Calculated properties

| Formula | Symmetry | measured | Method | Remark | Result |
|---|---|---|---|---|---|
| ScAuSrTe₃ | Pnma, orthorhombic | - | r²SCAN+rVV10 | - | electrons per atom (filled shells, Te 5p) 4.8; band centre from the valence band top (filled shells, Te 5p) -2.97 eV |
| NaLiSe | Pnma | - | DFT (r2SCAN) | - | shear modulus 23.4 GPa; Young's modulus 56.9 GPa; Poisson ratio 0.22; density 3.09 g/cm³; hydrostatic bulk modulus 33.2 GPa; universal anisotropy index 0.17 |
| ThCrS₃ | Pnma, orthorhombic | - | DFT (r2SCAN) | - | distance to the next valence band of its spin 0.00 eV |
| Ga₄RuY | Pmma, orthorhombic | - | DFT (r2SCAN) | - | electrons per atom (filled shells, Ga 4p) 2.0; band centre from the Fermi level (filled shells, Ga 4p) -3.44 eV |
| Sn₃In₄ | P2₁/m, monoclinic | - | DFT (r2SCAN) | - | mean Bader charge (In) 0.07 e; mean Bader charge (Sn) -0.10 e |
| C₃₀H₄₀S₂ | P1̄, triclinic | - | r²SCAN+rVV10 | - | distance to the next valence band 0.20 eV |
| GdBrCl₂ | C2/m, monoclinic | - | r²SCAN+rVV10 | - | net magnetic moment 0.00 μB per atom |
| ZnGaSb2 | I-42d | - | r²SCAN+rVV10 | - | theoretical band gap with spin-orbit coupling 0.00 eV |
| Rb3Y2PuO6 | C2/m | - | r²SCAN+U | - | electrons per atom (filled shells, Rb 4p) 5.9; band centre from the valence band top (filled shells, Rb 4p) -12.55 eV; electrons per atom (filled shells, Y 4d) 1.2; band centre from the valence band top (filled shells, Y 4d) -4.08 eV; electrons per atom (filled shells, Pu 6d) 1.2; band centre from the valence band top (filled shells, Pu 6d) -4.17 eV |
| GdB₆ | Pm3̄m, cubic | volume = 9.93 Å³/atom (diffraction) | DFT (r2SCAN) | - | volume 9.8 Å³ per atom |
| BaKSbO₄ | I4mm, tetragonal | - | DFT (r2SCAN) | - | bulk over shear modulus 1.92; longitudinal sound speed 5.43 km/s; transverse sound speed 3.01 km/s; mean sound speed 3.35 km/s; Debye temperature 400 K; minimum lattice thermal conductivity 1.0 W/(m K) |
| CrLi₄SbO₆ | C2, monoclinic | - | r²SCAN+U | - | nearest neighbours (Cr–O) 1.99 Å; nearest neighbours (Sb–O) 1.99 Å; nearest neighbours (Li–O) 2.06 Å |
| GaGe₂Bi | I4̄2d, tetragonal | - | r²SCAN+rVV10 | - | shear modulus 31.1 GPa; Young's modulus 78.6 GPa; Poisson ratio 0.26; density 6.49 g/cm³; hydrostatic bulk modulus 55.1 GPa; universal anisotropy index 0.39 |
| Ni₅V₃ | Cmmm, orthorhombic | - | DFT (r2SCAN) | - | nearest neighbours (V–Ni) 2.47 Å; nearest neighbours (Ni–Ni) 2.50 Å |
| GaSc₆As₂Se₃ | C2/m, monoclinic | - | DFT (r2SCAN) | - | unscreened plasma energy of free electrons 3.08 eV; least unscreened plasma energy over polarisations 2.85 eV; lowest plasmon 17.72 eV; sunlight absorbed by an opaque piece 58 %; daylight through a 10 nm film 44 %; width of hyperbolic range 0.00 eV |
| K2SnSeS | P21/m | - | r²SCAN+rVV10 | - | mean Bader basin volume (K) 23.0 Å³; mean Bader basin volume (Sn) 36.2 Å³; mean Bader basin volume (Se) 42.9 Å³; mean Bader basin volume (S) 37.9 Å³ |
| La2Ir9Al16 | Immm | - | DFT (r2SCAN) | - | states at the Fermi level 0.30 per eV per atom |
| Sn₃SrBr₈ | R3̄m, rhombohedral | - | hybrid DFT (HSE06) | - | theoretical band gap 2.92 eV |
| ZrCuKTeSe₂ | Cmcm, orthorhombic | - | r²SCAN+rVV10 | - | theoretical least direct gap 0.05 eV; theoretical band gap with spin-orbit coupling 0.00 eV |
| LaNiP | I41md | - | DFT (r2SCAN) | - | shear modulus 52.5 GPa; Young's modulus 136 GPa; Poisson ratio 0.30; density 6.63 g/cm³; hydrostatic bulk modulus 112 GPa; universal anisotropy index 0.04 |
| Ni₂Y₂Si | C2/c, monoclinic | - | DFT (r2SCAN) | metallic, and in good metals electrons carry most of the heat | bulk over shear modulus 2.74; longitudinal sound speed 5.08 km/s; transverse sound speed 2.51 km/s; mean sound speed 2.82 km/s; Debye temperature 322 K; minimum lattice thermal conductivity 0.83 W/(m K) |
| Be₃(AsO₄)₂·2H₂O | C2/c, monoclinic | - | r²SCAN shifted to the HSE06 gap | - | onset of direct absorption at 1 per μm 6.94 eV; theoretical onset above band gap 0.49 eV; onset of direct absorption at 10 per μm 7.45 eV; direct absorption at 589 nm 0.00 per μm; efficiency of an ideal solar cell 0.5 μm thick by direct absorption 0.0 % |
| langbeinite-type Rb₂Mn₂S₃O₁₂ | - | - | r²SCAN+U | - | theoretical least direct gap 5.17 eV |
| Ag2CdPdCl6 | P1 | - | r²SCAN+rVV10 shifted to the HSE06 gap | - | refractive index at 589 nm (at 56° from a) 1.98; refractive index at 589 nm (at 19° from b) 2.39; refractive index at 589 nm (at 24° from c) 2.50 |
| TiZnY₂O₆ | P2₁/c, monoclinic | - | DFT (r2SCAN) | - | elastic constant (C46) 4.0 GPa |
| TaCrO₄ | Cmmm, orthorhombic | - | r²SCAN+U | - | field gradient Vzz (Cr) 2.37 ×10²¹ V/m²; field gradient's asymmetry (Cr) 0.87; quadrupole coupling size (Cr) 8.58 MHz; highest NQR line (Cr) 4.80 MHz; field gradient Vzz (Ta) -23.1 ×10²¹ V/m²; field gradient's asymmetry (Ta) 0.98 |
| Pu₃KCs₄Cl₁₂ | Im3̄m, cubic | - | r²SCAN+rVV10 | - | magnetisation 0.28 T; spin polarisation at Fermi level 100 % |
| HfAu6Zn5 | P2/m | - | DFT (r2SCAN) | - | resistivity times mean free path along worst axis 24.3 ×10⁻¹⁶ Ω m² |
| Cd₂Ba₂As₃ | C2/m, monoclinic | - | hybrid DFT (HSE06) | - | theoretical band gap 0.66 eV |
| Rh₃Mn₂Ti | P4/mmm, tetragonal | - | DFT (r2SCAN) | - | largest spin moment within a sphere 3.95 μB |
| In₂PdTi₃ | P4/mmm, tetragonal | - | DFT (r2SCAN) | - | net magnetic moment 0.00 μB per atom |
| Li4TeO5 | P-1 | - | DFT (r2SCAN) | - | mean electron effective mass 0.72 electron masses |